{"formula": "2H-GaP", "case": "uniaxially strained by -1.6% along [0001]", "experimental value": "unstrained GaP (zinc blende, F-43m): static permittivity 11.15 (far-infrared measurements)", "xc": "PBEsol", "remark": "doubtful", "static εr": 12.2}
{"formula": "Ba2AlTaO6", "sg": "P4/mmm", "xc": "PBEsol", "remark": "doubtful", "static εr": 37.1}
{"formula": "Ga2AlN3", "sg": "Imm2", "case": "uniaxially strained by +2% along [010]", "xc": "r2SCAN", "static εr": 9.3}
{"formula": "ordered In0.25Ga0.25Al0.5Sb", "sg": "P-4m2", "xc": "r2SCAN", "remark": "doubtful", "static εr": 14.0}
{"formula": "stishovite (SiO2)", "case": "+1.5% [110]/[001] shear strain", "experimental value": "unstrained SiO2 (amorphous, fused silica): static permittivity 3.78", "xc": "PBEsol", "remark": "doubtful: differences from other cells or methods may come from unequal k-meshes, smearings or other settings", "static εr": 10.6}
{"formula": "CaTiO3", "sg": "P4mm", "case": "at the lattice parameters of SrTiO3", "experimental value": "unstrained CaTiO3 (Pnma): static permittivity 162 (at microwave frequency)", "xc": "r2SCAN", "remark": "doubtful: two programs disagree under PBEsol", "static εr": 324.3}
{"formula": "Mg2ZnO3", "sg": "P-3m1", "xc": "r2SCAN", "static εr": 9.1}
{"formula": "half-Heusler LiZnP", "case": "uniaxially strained by +0.75% along [110]", "experimental value": "unstrained LiZnP (zincblende, F-43m): static permittivity 9.6", "xc": "PBEsol", "static εr": 15.3}
{"formula": "C", "sg": "Fd-3m", "case": "-1% isotropic strain within the (001) plane", "experimental value": "unstrained C (diamond, Fd-3m): static permittivity 5.8", "xc": "PBE+D4", "static εr": 5.8}
{"formula": "MgGa2GeN4", "sg": "I-4", "xc": "PBEsol", "static εr": 9.9}
{"formula": "4H-SiC", "sg": "P63mc", "case": "started as P63mc (form 1)", "experimental value": "static permittivity 9.66 (4H, 300 K)", "xc": "PBEsol", "static εr": 10.6}
{"formula": "ordered Sc0.25Ga0.25Al0.5N", "sg": "P-42m", "case": "at p = 15 GPa", "xc": "PBEsol", "static εr": 9.7}
{"formula": "AlYO3", "sg": "P3m1", "experimental value": "AlYO3 (Pnma): static permittivity 15.7 (at 10 GHz)", "xc": "PBE", "static εr": 11.8}
{"formula": "LaIn2N3", "sg": "P-3m1", "xc": "PBEsol", "remark": "doubtful", "static εr": 64.5}
{"formula": "2H-CuScO2", "sg": "P63/mmc", "xc": "PBEsol", "static εr": 13.5}
{"formula": "hexagonal La2O3", "experimental value": "static permittivity 30 (hexagonal)", "xc": "r2SCAN+D4", "static εr": 25.4}
{"formula": "Cu3TeS3Cl", "sg": "R3m", "case": "-2.4% isotropic strain within the (10-10) plane", "xc": "PBE", "remark": "doubtful", "static εr": 13.6}
{"formula": "O2-LiCoO2", "case": "-1.5% isotropic strain within the (0001) plane", "xc": "PBEsol", "remark": "doubtful", "static εr": 15.1}
{"formula": "ordered Hf0.5Ti0.5O2", "sg": "Cm", "experimental value": "Hf0.5Ti0.5O2 (phase not stated): static permittivity 34.6 (ceramic, furnace-cooled (low) form)", "xc": "r2SCAN", "static εr": 39.1}
{"formula": "TiSnO4", "sg": "Pnc2", "case": "-1.6% uniaxial strain along [010]", "xc": "PBE", "static εr": 22.4}
{"formula": "hexagonal LiO", "case": "biaxially strained by +1.5% in the (0001) plane, cell otherwise fixed", "xc": "PBEsol", "static εr": 9.8}
{"formula": "AgCl", "sg": "P63mc", "experimental value": "AgCl (Fm-3m): static permittivity 12.3 (at 2 MHz)", "xc": "PBE", "remark": "doubtful", "static εr": 7.4}
{"formula": "ordered ZnS0.5Se0.5", "sg": "P3m1", "case": "+0.5% isotropic strain within the (0001) plane", "xc": "PBE", "static εr": 10.0}
{"formula": "LiNbO2", "sg": "P63/mmc", "case": "-1% isotropic strain within the (0001) plane", "xc": "PBE", "static εr": 15.1}
{"formula": "ordered Cd0.25Hg0.25Zn0.5S", "sg": "Cm", "xc": "PBE", "remark": "doubtful", "static εr": 12.0}
{"formula": "K2AlBZrO6", "sg": "R3m", "xc": "PBE", "static εr": 12.2}
{"formula": "β-Ge3N4", "case": "initialized in the P63/m phase", "experimental value": "Ge3N4 (amorphous): static permittivity 8 (film, vapor deposited, average over growth temperatures)", "xc": "PBE", "static εr": 10.2}
{"formula": "Al6P2NAs3", "sg": "P31m", "xc": "PBE", "remark": "doubtful", "static εr": 12.0}
{"formula": "CsBa2AsBr2", "sg": "P-6m2", "xc": "r2SCAN", "static εr": 10.6}
{"formula": "ordered MgS0.5Se0.5", "sg": "P-4m2", "case": "uniaxially strained by +0.8% along [001]", "xc": "PBEsol", "static εr": 7.0}
{"formula": "Cu2InScO4", "sg": "P-3m1", "xc": "PBEsol", "remark": "doubtful", "static εr": 11.3}
{"formula": "ScAlN2", "sg": "R-3m", "xc": "PBE", "static εr": 33.7}